Simulation summary

At the PBE level, CuSn4 in Ccce (-1% biaxial strain in the (001) plane) shows a lattice parameter along the a axis of 6.386 Å, a lattice parameter b of 11.78 Å, a c lattice constant of 6.435 Å, a D_calc of 7.387 g/cc, a nearest-neighbor distance averaged over all atoms of 2.791 Å and a minimum first-shell distance around Sn of 2.791 Å.
According to r²SCAN, Cd2SSe3Sn2 in I4/mmm (at 1 GPa) has a lattice parameter along the a axis of 5.792 Å, a c lattice constant of 11.43 Å, a D_calc of 6.336 g/cc, a nearest-neighbor distance averaged over all atoms of 2.832 Å and an average nearest-neighbor distance at the 6-coordinate Cd site of 2.883 Å.
According to PBE+U, MgMnBO4 in Ccc2 has a lattice parameter along the a axis of 8.823 Å, a lattice parameter b of 14.38 Å and a c lattice constant of 5.383 Å.
At the PBEsol level, BeHfSi in P63/mmc shows a lattice parameter along the a axis of 3.686 Å, a c lattice constant of 7.047 Å, a D_calc of 8.635 g/cc and a nearest-neighbor distance averaged over all atoms of 2.340 Å.
According to rev-vdW-DF2, C5Ge3Si4Sn4 in P3m1 (+1.2% biaxial strain in the (0001) plane) has a lattice parameter along the a axis of 3.488 Å, a c lattice constant of 26.85 Å, a D_calc of 5.077 g/cc, a nearest-neighbor distance averaged over all atoms of 2.111 Å, a minimum first-shell distance around Sn of 2.149 Å and a maximum first-shell Sn–neighbour separation r_max of 2.404 Å.
At the PBE level, AlNi2O6Sb in R3 shows a lattice parameter along the a axis of 5.097 Å, a c lattice constant of 13.66 Å, a D_calc of 5.870 g/cc, a nearest-neighbor distance averaged over all atoms of 1.970 Å, a minimum first-shell distance around O of 1.901 Å and a maximum first-shell O–neighbour separation r_max of 2.111 Å.
According to PBE, N8PbSi5 in R-3m (-1.5% biaxial strain in the (0001) plane) has a lattice parameter along the a axis of 5.615 Å, a c lattice constant of 14.47 Å, a D_calc of 5.795 g/cc, a nearest-neighbor distance averaged over all atoms of 1.857 Å, a minimum first-shell distance around N of 1.773 Å and a maximum first-shell N–neighbour separation r_max of 2.138 Å.
At the PBEsol level, ScPb2BiO6 in P4/mmm shows a lattice parameter along the a axis of 4.147 Å, a c lattice constant of 8.237 Å, a D_calc of 8.959 g/cc and a nearest-neighbor distance averaged over all atoms of 2.198 Å.
According to PBEsol, Mg2Zn3O5 in Imm2 (+1% biaxial strain in the (010) plane) has a lattice parameter along the a axis of 3.265 Å, a lattice parameter b of 15.94 Å, a c lattice constant of 4.606 Å, a D_calc of 4.498 g/cc, a nearest-neighbor distance averaged over all atoms of 1.978 Å and a minimum first-shell distance around Zn of 1.975 Å.
According to LDA, AgCu5Sn2 in Pm (+1% biaxial strain in the (001) plane) has a lattice parameter along the a axis of 4.877 Å, a lattice parameter b of 4.325 Å, a c lattice constant of 5.407 Å, a D_calc of 9.656 g/cc, a nearest-neighbor distance averaged over all atoms of 2.596 Å and a minimum first-shell distance around Sn of 2.645 Å.
At the PBE level, AgAu6In2Pd in P3m1 shows a lattice parameter along the a axis of 4.563 Å, a c lattice constant of 11.47 Å, a D_calc of 13.05 g/cc, a nearest-neighbor distance averaged over all atoms of 2.759 Å, a minimum first-shell distance around Pd of 2.774 Å and a maximum first-shell Pd–neighbour separation r_max of 3.151 Å.
At the r²SCAN level, cubic CaO3Zr in Pm-3m (at 1.5 GPa) shows a lattice parameter along the a axis of 4.100 Å, a D_calc of 4.320 g/cc, a nearest-neighbor distance averaged over all atoms of 2.220 Å, a minimum first-shell distance around Zr of 2.050 Å, a maximum first-shell Zr–neighbour separation r_max of 2.050 Å and a dilatation ΔV/V of -0.870 %. Experiment gives CaO3Zr (Pm-3m) at ambient pressure a = 4.02 Å (diffraction). Experiment gives CaO3Zr (perovskite type, Pnma) at ambient pressure a density of 4.621 g/cm³ (X-ray cell volume).